TlSbPF in R3m / LDA (remark: doubtful: it relaxed to a cell whose proportions differ from the given one's by over 8%) / volume per atom 21.5 Å3/atom
LiCuS in P6<sub>3</sub>/mmc / PBE+D3 / volume per atom 14.4 Å3/atom
Na<sub>2</sub>Be<sub>2</sub>AsSb in P-6m2 / PET-MAD-S 1.6 (machine-learned potential) / volume per atom 20.9 Å3/atom
K4ZnP2 in R-3m, -0.5% biaxial strain in the (0001) plane / PBE / volume per atom 33.9 Å3/atom; vs experimental value: unstrained K4ZnP2 (R-3m): volume 34.53 Å³/atom (diffraction)